DFT results

crystal; space group; case; functional; remark; result; measured
wurtzite ZnS; #186; -; DFT (PBEsol); -; volume per atom 19 Å³ per atom; volume 19.81 Å³/atom (diffraction)
InAlGaSb3; #8; -; DFT (PBE); -; "theoretical density 4.964 g/cm^3; average nearest-neighbor distance ⟨d_NN⟩ 2.721 angstrom; a 16.66 angstrom; b 4.484 angstrom; cell length c 10.74 angstrom; conventional-cell β 105.9 degrees"; -
CsCl-type TlI; #221; -; DFT (LDA); without LO-TO splitting; maximum zone-center phonon frequency (no LO-TO splitting) 37 cm⁻¹; zone-centre TO phonon 53 cm⁻¹ (CsCl type, infrared absorption)
SrGa2; #191; under uniaxial strain of -3% in the [1-100] direction; DFT (PBEsol); doubtful; E_strained − E_unstrained 8.824 meV per atom; -
GeSi3; P-4m2; -; vdW-DF2; -; calculated energy band gap 0.7 eV; -
ScAl5N6; P3m1; -; DFT (PBEsol); -; electron band mass 0.97 m0; -
c-Hf3N4; -; +2% isotropic strain within the (111) plane; DFT (PBE); -; electron band mass 0.42 m0; -
TaNbP2; #25; -; DFT (PBEsol); -; maximum distance from P to its first-shell neighbors 2.522 angstrom; -
Ta2WMoP4; Pmm2; -; PET-OMAD-S (machine-learned potential); -; volume per atom 15 Å³ per atom; -
hcp Y; -; -; DFT (PBE); -; "DOS near E_F (about ±0.2 eV) 1.996 states/eV per atom; mean Fermi velocity ⟨v_F⟩ 2.557 10⁵ m/s"; -
NbHf7Si8; #47; -; DFT (r2SCAN); -; DOS near E_F (about ±0.4 eV) 0.458 states/eV per atom; -
beta-MgCl2; #164; +1% isotropic strain within the (0001) plane; DFT (PBEsol); -; direction-averaged hole mass m_h (harmonic mean) 1.269 m0; -
Al2NP; R3m; -; DFT (PBEsol); -; volume per atom 15 Å³ per atom; -
reidite (ZrSiO4); #88; -; DFT (LDA); -; calculated min. direct gap 4.208 eV; -
ilmenite-type LiNbO3; R-3; -2.4% biaxial strain in the (0001) plane; r²SCAN+D3(BJ); -; "E_strained − E_unstrained 13.93 meV per atom; direction-averaged in-plane stress σ_ip (positive for tension) -8.682 GPa"; -
NaGa4; I4/mmm; -1.2% biaxial strain in the (001) plane; DFT (LDA); -; DOS near E_F (about ±0.2 eV) 0.209 states/eV per atom; -